Simulation summary

## Ti5Te2S2 (C2/m)
r2SCAN+rVV10 results
formation energy from the elements: -1.13 eV/atom

## ZnCa2 (I4/mmm)
DFT (r2SCAN) results
formation energy from the elements: -0.17 eV/atom

## TiOCl (Pmmn)
r2SCAN+D4 results
formation energy from the elements: -2.68 eV/atom
experiment: formation enthalpy -180 kcal/mol (298 K)

## Co2PrB2 (I4/mmm)
DFT (r2SCAN) results
formation energy from the elements: -0.44 eV/atom

## aluminium oxide hydroxide (Pmn2_1)
r2SCAN+rVV10 results
formation energy from the elements: -2.53 eV/atom
experiment: Al2O3(H2O) (phase not stated): formation enthalpy -1970.7 kJ/mol (298 K)

## Au8Mg (C2/m)
DFT (r2SCAN) results
formation energy from the elements: -0.17 eV/atom

## Rh4AcCsAs4 (P4/mmm)
r2SCAN+rVV10 results
formation energy from the elements: -0.82 eV/atom

## W4MoC5 (R-3m)
DFT (r2SCAN) results
formation energy from the elements: -0.09 eV/atom

## Ba4BiAs (P4/nmm)
DFT-PBE results
formation energy from the elements: -0.82 eV/atom

## BiSCl (P-3m1)
r2SCAN+rVV10 results
formation energy from the elements: -0.78 eV/atom
experiment: BiSCl (Pnma): formation enthalpy -208 kJ/mol (give or take 0.023, at 298 K, from decomposition pressures)

## Mg2PbI6 (P-3m1)
r2SCAN+rVV10 results
formation energy from the elements: -0.85 eV/atom

## CaPr2Ni2 (P4/mbm)
DFT (r2SCAN) results
formation energy from the elements: -0.12 eV/atom

## Nb2HfB4 (Immm)
DFT (r2SCAN) results
formation energy from the elements: -0.93 eV/atom

## K2CdBr2F2 (I4/mmm)
rev-vdW-DF2 results
formation energy from the elements: -2.04 eV/atom

## ScLaSi (I4/mmm)
DFT (r2SCAN) results
formation energy from the elements: -0.70 eV/atom

## AlBaSi (P-6m2)
DFT-PBE results
formation energy from the elements: -0.40 eV/atom